Calculated properties

Experimentally, InP (F-43m) has a highest zone-centre phonon of 304 cm⁻¹ (at room temperature, by Raman scattering, on a single crystal).
Q: What does optB88-vdW give for ZB InP (uniaxial ε_[110] = -2.25%, ε⊥ = 0) (remark: without LO-TO splitting)?
A: The top zone-centre optical mode is 296 cm-1.

Task: estimate the DFT-PBE result for chromium iron carbide (Cr4Fe2C) (Fd-3m).
Answer: max. atomic spin moment ms 1.410 Bohr magnetons

Task: estimate the DFT (LDA) result for BiAs (R3m).
Answer: average volume per atom 26.8 Å³/atom

Task: estimate the DFT-PBE result for B2CaO6Sn (R-3) (under 12 GPa pressure).
Answer: harmonic mean of the directional hole effective masses 2.434 m0

Task: estimate the PET-OMAD-S (machine-learned potential) result for AlAs6BIn4 (C222).
Answer: heat of formation -0.10 eV per atom

Task: estimate the PW91 result for ordered Cd0.75Zn0.25 (Pm-3m).
Answer: average volume per atom 21.1 Å³/atom

Q: What does DFT-PBEsol give for strontium zirconium ruthenium oxide (Sr2ZrRuO6) (I4/m) ([100] axis strained uniaxially by +3.6%)?
A: The average volume per atom is 13.0 Å³/atom.

Q: What does MACE-MPA-0 (machine-learned potential) give for intermetallic Hf2Li (I4/mmm) (remark: doubtful: it relaxed to a cell whose proportions differ from the given one's by over 8%)?
A: The isotropic shear modulus μ (Hill approximation) is 27.63 GPa, the E_Hill is 66.23 GPa, the c11 is 153.7 GPa, the c12 is 7.36 GPa, the c13 is 24.63 GPa and the c33 is 23.89 GPa.

Experiment gives unstrained AgCl (Fm-3m) an electron mass of 0.3988 m_e (cyclotron resonance).
Task: estimate the GFN1-xTB (tight binding) result for rock-salt AgCl (Fm-3m) (+2.4% biaxial strain in the (111) plane, other dimensions held).
Answer: effective mass of electrons 0.81 m0

Task: estimate the DFT-r2SCAN result for a two-dimensional structure of HfSSe3Sn.
Answer: ⟨dNN⟩ 2.618 Å, separation of the outermost nuclei along the surface normal 3.135 Å, unit cell dimension a 3.748 Å, b lattice parameter 6.629 Å and average nearest-neighbor distance at the 6-coordinate Hf site 2.648 Å

Measurements on Al1.5Ga0.5O3 (alloy, R-3c) find a band gap of 7.88 eV (film, XPS energy-loss onset).
Task: estimate the HSE06@PBE result for ordered Al1.5Ga0.5O3 (R-3) (under biaxial strain of -1% in the (0001) plane).
Answer: theoretical lowest direct band-gap energy E_dir 6.943 eV

Q: What does DFT-r2SCAN give for TiCoNi2Al2 (Amm2) (at 8 GPa)?
A: The longest Ni–neighbour distance in the first coordination sphere is 3.013 Å and the change in cell volume is -4.199 %.

Task: estimate the MACE-MPA-0 (machine-learned potential) result for rhodium iron cobalt silicide (RhFeCoSi) (F-43m) (remark: without LO-TO splitting).
Answer: top zone-centre optical mode 276 cm-1

Q: What does DFT (LDA) give for cobalt platinum nickel silicide (CoPtNi2Si4) (Pm)?
A: The electronic density of states near the Fermi level (within about 0.2 eV) is 0.295 states/eV per atom.

Measurements on Cu2GeSe3 (Cc) find a volume of 21.48 Å³/atom (293 K, diffraction).
Q: What does PBE+D3(BJ) give for Cu2GeSe3 (Cc)?
A: The average volume per atom is 21.7 Å³/atom.

Q: What does DFT-PBEsol give for intermetallic NiCu2 (I4/mmm)?
A: The (ρλ)_c is 8.410 10⁻¹⁶ Ω m².

Task: estimate the DFT-PBE result for lanthanum bismuth aluminum oxide (La2BiAlO6) (P4/mmm).
Answer: heat of formation -2.34 eV per atom

Task: estimate the DFT-PBEsol result for a two-dimensional structure of ordered Hf0.5Zr0.5Se2 (uniaxial strain of +2.4% in the sheet plane, transverse to the shortest primitive vector).
Answer: electron affinity (EA) 5.14 eV

Q: What does DFT-PBE give for W3H8 (Cmmm)?
A: The electronic density of states near the Fermi level (within about 0.4 eV) is 0.359 states/eV per atom.

Q: What does LAK give for ordered Mg0.75Hg0.25S0.25Te0.75 (Pmm2) ([100] axis strained uniaxially by +0.5%)?
A: The harmonic mean of the directional hole effective masses is 0.465 m0.

In the lab, Ga0.75Al0.25As (alloy, F-43m) shows a band gap of 1.81 eV (film, 300 K, direct, reflectivity).
Task: estimate the HSE06@PBE result for luzonite AlGa3As4 (P-43m).
Answer: theoretical lowest direct band-gap energy E_dir 1.231 eV

When Bi2O2Se (I4/mmm) is measured, the volume is 18.49 Å³/atom (diffraction).
Task: estimate the SevenNet-0 (machine-learned potential) result for Bi2O2Se (I4/mmm).
Answer: average volume per atom 19.1 Å³/atom

Q: What does DFT-r2SCAN give for BF4Rb (Cmcm)?
A: The εs is 4.1.

Q: What does DFT-PBEsol give for cadmium cobalt oxide (CdCoO2) (P-4m2)?
A: The magnetization M is 0.00 Bohr magnetons per atom.